Computed values

We ran HSE06@PBE on the GeSiC2(1 1 0) surface in I-42d (11.1 Å film, hydrogen-capped) and found that its calculated band gap Eg is 2.95 eV. We ran DFT-HSE06 on AlGa3N4 in Pm and found that its calculated band gap Eg is 3.76 eV. Experimentally, Al0.25Ga0.75N (alloy, amorphous) has an optical gap of 4.1 eV (film, from transmission cutoff near 300 nm, UV-visible transmission). We ran DFT-r2SCAN on Pb3ZrSn2O9 in Amm2 and found that its calculated band gap Eg is 3.13 eV. We ran HSE06@PBE on SiC2 in P-3m1 and found that its calculated band gap Eg is 0.92 eV. When the (11-20) surface of Ge5Si in P3m1 (4.0 Å film, hydrogen-capped) is calculated with DFT-HSE06, the calculated band gap Eg is 2.63 eV. We ran r²SCAN+D3(BJ)-ATM on the (100) surface of SrCu2S2 in I4/mmm (11.2 Å film) and found that its calculated band gap Eg is 0.57 eV. We ran HSE06@PBE on the (0001) surface of rhombohedral LaOF in R-3m (20.1 Å film) and found that its calculated band gap Eg is 5.97 eV. We ran AM05 on a thin (001)-oriented layer of SnNiAu (about 12 Å thick, with Sb for the outermost Sn) and found that its calculated band gap Eg is 0.00 eV. We ran SCAN on a (10-10) film of CdSe (about 8 Å thick, with Te for the outermost Se) and found that its calculated band gap Eg is 1.24 eV. When PdPtRb4C4 in P-3m1 is calculated with PBE0@PBE, the calculated band gap Eg is 3.04 eV. We ran DFT-r2SCAN on the Pd2LaSb2(1 0 0) surface in P4/nmm (9.4 Å film) and found that its calculated band gap Eg is 0.00 eV. As measured, bulk Pd2LaSb2 (CaBe2Ge2 type, P4/nmm) has a band gap of 0 eV (a metal, no gap). We ran DFT (LDA) on TiZrPb2O6 in P4/mmm and found that its calculated band gap Eg is 2.16 eV. When Li18SbAs5 in P-62m is calculated with AM05, the calculated band gap Eg is 0.53 eV. When the SnInAg(0 1 0) surface in Cm (8.5 Å film) is calculated with DFT-PBEsol, the calculated band gap Eg is 0.00 eV. When TaW2 in P-3m1 is calculated with LDA (VWN), the calculated band gap Eg is 0.00 eV. We ran GW (G0W0@PBEsol) on sulvanite-type Cu3TaS4 in P-43m and found that its calculated band gap Eg is 2.75 eV. Experimentally, it has a band gap of 2.75 eV (powder, optical measurement). When the Sn2AuPd(10-10) surface in P-3m1 (3.7 Å film) is calculated with DFT-r2SCAN, the calculated band gap Eg is 0.00 eV. We ran DFT-PBEsol on the InScO3(0001) surface in R-3 (14.2 Å film) and found that its calculated band gap Eg is 3.13 eV. When the AlInP2(1 0 0) surface in P-4m2 (10.0 Å film) is calculated with DFT (LDA), the calculated band gap Eg is 0.88 eV. Measurements on In0.5Al0.5P (zincblende random alloy, F-43m) find a smallest direct gap of 2.6 eV (film, low-temperature optical absorption). We ran HSE03 on the (010) surface of monoclinic HfO2 in P21/c (10.4 Å film) and found that its calculated band gap Eg is 2.73 eV. Experiment gives bulk HfO2 (monoclinic, P21/c) a band gap of 5.7 eV. When NiB in Pnma is calculated with DFT-PBEsol, the calculated band gap Eg is 0.00 eV. Measurements on NiB (Cmcm) find a band gap of 0 eV (metallic, no gap). We ran DFT-r2SCAN on WMoV4O16 in C2 and found that its calculated band gap Eg is 1.18 eV. When the (100) surface of ZrTa5C6 in C2/m (4.8 Å film) is calculated with DFT-PBE, the calculated band gap Eg is 0.00 eV. When ferruccite (NaBF4) is calculated with DFT-r2SCAN, the calculated band gap Eg is 9.20 eV.